Y2Si (No. 63); DFT (PBEsol); cell volume per atom 24.9 Å³/atom
Al3BN2As2 (No. 8); HSE06 hybrid DFT; cell volume per atom 13.9 Å³/atom
Ba2CaMgC4O12 (Pm); DFT (PBEsol); cell volume per atom 12.5 Å³/atom
InIrTiMg (No. 216); DFT (PBEsol); cell volume per atom 16.3 Å³/atom
Hf3Si5 (No. 189); HSE06 hybrid DFT; cell volume per atom 16.3 Å³/atom
W3SiGe5 (No. 5); HSE06 hybrid DFT; cell volume per atom 14.7 Å³/atom
tetragonal BaO2 (I4/mmm), -3% uniaxial strain along [100]; DFT (PBEsol); cell volume per atom 15.8 Å³/atom [measured: unstrained BaO2 (I4/mmm): volume = 16.33 Å³/atom (diffraction)]
cubic Al3Ti; DFT (PBEsol); cell volume per atom 15.4 Å³/atom
GaAuZr (No. 187); r2SCAN meta-GGA; cell volume per atom 18.5 Å³/atom
RbN3 (No. 123); r2SCAN meta-GGA; cell volume per atom 19.5 Å³/atom
RhZr2Mg (No. 99); LAK; cell volume per atom 20.5 Å³/atom
Ag2ScSn (P4/mmm); DFT-LDA; cell volume per atom 18.6 Å³/atom
ErCsS2 (No. 166); r2SCAN50; cell volume per atom 28.5 Å³/atom
Al2RhRu2Ti (No. 65), +2.4% uniaxial strain parallel to [010]; DFT (PBEsol); cell volume per atom 13.6 Å³/atom
rutile MoO2 (P42/mnm); mBEEF; cell volume per atom 11.4 Å³/atom [measured: volume = 11.02 Å³/atom (diffraction)]
ZrMgBaSe4 (No. 125), +0.8% (001) biaxial strain; DFT (PBEsol); cell volume per atom 31.4 Å³/atom
NiPtW (No. 129); PET-OMat-S (machine-learned potential); cell volume per atom 14.2 Å³/atom
BaFCl (No. 187); PET-OMAD-S (machine-learned potential); cell volume per atom 24.1 Å³/atom [measured: BaFCl (P4/nmm): volume = 23.56 Å³/atom (diffraction)]
AlBN2 (No. 6), pressurized to 2.5 GPa; r2SCAN+rVV10; cell volume per atom 9.2 Å³/atom
delafossite GaCuO2 (No. 166); PET-OMat-S (machine-learned potential); cell volume per atom 11.4 Å³/atom [measured: volume = 11.32 Å³/atom (diffraction)]
NbLi3Se2Te2 (No. 35); r2SCAN meta-GGA; cell volume per atom 33.4 Å³/atom
Lu4S2TeSeH4 (No. 12); PET-OMAD-S (machine-learned potential); cell volume per atom 15.0 Å³/atom
SrSnSe2 (P4/mmm); PET-OMAD-S (machine-learned potential); cell volume per atom 28.2 Å³/atom
ZnRh2Ba2 (No. 166), -1.6% (0001) biaxial strain; HSE06 hybrid DFT; cell volume per atom 32.6 Å³/atom
SnAg2BaO4 (No. 23); OFR2; cell volume per atom 16.3 Å³/atom
CuAgBr6 (No. 149); HSE06 hybrid DFT; cell volume per atom 25.8 Å³/atom
TlLiCs2Cl6 (No. 225); PET-MAD-S 1.6 (machine-learned potential); cell volume per atom 28.3 Å³/atom
Tl2CaSiSe4 (No. 121); PBE0-1/3; cell volume per atom 28.5 Å³/atom
NbF4 (I4/mmm); optB86b-vdW; cell volume per atom 13.2 Å³/atom
MoN2 (No. 194), +1.2% uniaxial strain parallel to [11-20]; r2SCAN+rVV10; cell volume per atom 9.5 Å³/atom
ScB3N4 (No. 115); HSE06 hybrid DFT; cell volume per atom 7.5 Å³/atom
GaFe (No. 63); HSE12 (remark: not the ground state); cell volume per atom 14.4 Å³/atom [measured: GaFe (R-3m): volume = 13.33 Å³/atom (diffraction)]